Simulation summary

Pb2Zr3O8 in C2/m, on the lattice of Ca2Zr3O8 by DFT (r2SCAN) (remark: doubtful) => hole mass (harmonic mean over directions) 0.849 m_e
Ag2UO4 in I4/mmm by hybrid DFT (HSE06) => calculated smallest direct gap 2.952 eV, hole mass (harmonic mean over directions) 1.175 m_e
C23H25NO4 in P-1 by HSE06+D3(BJ) (remark: doubtful: the cell isn't fully relaxed; without LO-TO splitting) => highest zone-center phonon frequency 3342 cm⁻¹
Ru3PtPdNi7 in Pmmm by SevenNet-l3i5 (machine-learned potential) => bulk modulus 232 GPa
CaCu2O2 in I41/amd by rigid-ion Morse (force field) (remark: doubtful: it relaxed to a cell whose proportions differ from the given one's by over 8%) => volume 11.4 Å³ per atom
TiNi3 in Pmmn, at 10 GPa by DFT (r2SCAN) (remark: doubtful: the average over energy may be far from the value at the Fermi level itself, and can even change the other way) => density of states within about 0.2 eV of the Fermi level 0.431 states/eV per atom
BaMnOsO6 in P-31c by PBEsol+DMFT => largest lasting moment of a d shell in the paramagnet 2.849 μB, largest instantaneous moment of a d shell 3.081 μB
Li2SrNb2O7 in I4/mmm by hybrid DFT (HSE06) => calculated smallest direct gap 3.461 eV
BaZnCdGa2 in Imm2, on the lattice of BaZnInGa2 by DFT (LDA) => density of states within about 0.2 eV of the Fermi level 0.405 states/eV per atom
8H-SiC, -0.8% biaxial strain in the (11-20) plane by CHGNet 0.3.0 (machine-learned potential) => energy relative to the unstrained cell 1.022 meV/atom, mean in-plane stress, positive in tension -1.998 GPa
WMnFeZn in F-43m by RPA@PBEsol (remark: doubtful: it includes the strain energy of another functional's geometry) => formation energy 0.11 eV per atom
InGa4AlSb6 in Pmm2 by DFT (r2SCAN) => volume 30.0 Å³ per atom
LaGdH2I4 in C2/m by HSE06+D3(BJ) (remark: doubtful: it includes the strain energy of another functional's geometry) => formation energy -1.68 eV per atom
SiH2Br2 in C2/c, at 6 GPa by HSE06+D3 => volume 16.3 Å³ per atom
MnAu5 in Cmmm by DFT (r2SCAN) => density of states within about 0.2 eV of the Fermi level 0.335 states/eV per atom, spin polarisation near the Fermi level -18.39 %, shear modulus (Hill average) 22.37 GPa, Young's modulus (Hill average) 63.78 GPa, largest spin moment on one atom 4.450 μB, Poisson's ratio (Hill average) 0.425
SnPt4S7Se3 in P3m1, at 1.5 GPa by DFT (LDA) => calculated band gap 0.00 eV
Ti4PdCu in P4/mmm by DFT (PBEsol) => lowest optical phonon at the zone centre (negative if imaginary) 88.44 cm⁻¹
Nb11W in Immm, at 5 GPa by hybrid DFT (HSE06) => volume 17.2 Å³ per atom
YbH4N2 in I41/amd by DFT (r2SCAN) => volume 9.2 Å³ per atom [lab value: volume 10.04 Å³/atom (293 K, diffraction)]
La4FeCuCo2Ge8 in Cm, at 5 GPa by hybrid DFT (HSE06) => calculated band gap 0.00 eV
La3AsS3 in P21/m, -1.6% uniaxial strain along [001] by hybrid DFT (HSE06) => longest distance from La to its first shell of neighbours 3.138 Å, mean transverse strain 0.445 %
C18H14N2O2Te2 in P21/c by optB88-vdW (remark: doubtful) => hole mass (harmonic mean over directions) 3.207 m_e
OsO4 in I-42m, at 1 GPa by HSE06+D3 (remark: doubtful) => hole mass (harmonic mean over directions) 4.238 m_e
Lu8AsP3Sb4 in I4/mmm by DFT (PBEsol) => density of states within about 0.4 eV of the Fermi level 0.138 states/eV per atom